Simulation summary

Calculations on BaAg2SnS4 (I222, orthorhombic) with DFT (PBEsol) yield a computed smallest direct gap of 0.676 eV. With DFT (PBE), we obtain for LiNbF6 (R-3, rhombohedral) (at the lattice parameters of LiRhF6) a computed smallest direct gap of 5.533 eV. Experiment gives unstrained AlSb (zincblende, F-43m) a smallest direct gap of 2.3 eV (0 K, at zone centre). Calculations on wurtzite AlSb (ε_biax = +1.5% in the (0001) plane, all other strains zero) with PBE0 yield a computed smallest direct gap of 2.051 eV. Calculations on HfTiZr2O8 (I-42m, tetragonal) with HSE03 yield a computed smallest direct gap of 4.992 eV. Calculations on Pb4Sb2S5Te2 (R-3m) (-2.4% uniaxial strain along [1-100]) with HSE06 hybrid DFT yield a computed smallest direct gap of 0.634 eV. When Ga1.5Al0.5O3 (alloy, monoclinic beta, C2/m) is measured, the band gap is 5.15 eV (film, XPS energy loss onset). Calculations on ordered Ga1.5Al0.5O3 (R3, rhombohedral) (ε_[11-20] = +1.2%, uniaxial) with DFT (PBEsol) yield a computed smallest direct gap of 3.399 eV. As measured, unstrained CsCl (Pm-3m) has a band gap of 8.2 eV. Calculations on rock-salt CsCl (Fm-3m, cubic) (ε_[110] = -2%, uniaxial) with GW (G0W0@PBE) yield a computed smallest direct gap of 7.611 eV. Calculations on C2Si (P3m1) (-3.6% biaxial strain in the (0001) plane, other dimensions held) with HSE06@PBE yield a computed smallest direct gap of 3.938 eV. With r2SCAN meta-GGA, we obtain for Mg3Hf2O7 (Cmc21, orthorhombic) a computed smallest direct gap of 5.312 eV. Calculations on WMoSTe3 (P3m1, trigonal) (+1% (0001) biaxial strain) with PBEsol0 (remark: doubtful: the step to a band edge, which was taken from another method's bands, may not hold here) yield a computed smallest direct gap of 1.342 eV. Calculations on zinc-blende GeC (ε_biax = +2% in the (001) plane, all other strains zero) with GFN1-xTB (tight binding) yield a computed smallest direct gap of 2.512 eV. Calculations on a sheet of MoSSe with HSE06@PBE yield a computed smallest direct gap of 2.269 eV. With DFT (PBEsol), we obtain for GaAl2PAs2 (Cm) (on the lattice of InAl2PAs2) a computed smallest direct gap of 1.206 eV. Calculations on Ge4SSe2Te (Pm, monoclinic) (ε_[010] = +4.5%, uniaxial) with DFT (PBE) yield a computed smallest direct gap of 0.505 eV. Calculations on NaNbO2S (P4/mmm, tetragonal) with B3LYP+D3(BJ) yield a computed smallest direct gap of 2.047 eV. As measured, SrHfO3 (Pnma) has a band gap of 6.1 eV (film, spectroscopic ellipsometry). Calculations on cubic perovskite SrHfO3 (at a pressure of 3 GPa) with DFT (PBEsol) yield a computed smallest direct gap of 4.003 eV. Calculations on Si3GeO8 (C2) with DFT (PBE) yield a computed smallest direct gap of 4.655 eV. In experiments on unstrained W0.5Mo0.5Se2 (alloy, P63/mmc), the smallest direct gap is 1.6 eV (80 K, reflectance). Calculations on ordered W0.5Mo0.5Se2 (P-6m2, hexagonal) (ε_biax = -3.6% in the (0001) plane, all other strains zero) with HSE06@PBE (remark: doubtful: the step to a band edge, which was taken from another method's bands, may not hold here) yield a computed smallest direct gap of 2.075 eV. Calculations on ordered Sn0.5Si0.5O2 (F-43m, cubic) with GW (G0W0@PBE) yield a computed smallest direct gap of 5.772 eV. Calculations on Li3P (P6/mmm, hexagonal) with DFT (PBE) yield a computed smallest direct gap of 1.551 eV. Experimentally, unstrained CdS (hexagonal, P63mc) has a band gap of 2.42 eV. With HSE06@PBE, we obtain for wurtzite CdS (+6.75% shear, axes [11-20] and [0001]) a computed smallest direct gap of 1.865 eV. Calculations on ordered AlSe0.5S0.5 (P-6m2, hexagonal) (at a pressure of 4 GPa) with PBE+D3(BJ) yield a computed smallest direct gap of 2.243 eV. With HSE06@PBE, we obtain for Mg2GeSiO6 (R3) (-2% biaxial strain in the (0001) plane) a computed smallest direct gap of 6.988 eV. With HSE06@PBE, we obtain for SrCaSb4O12 (P-31m) a computed smallest direct gap of 4.845 eV.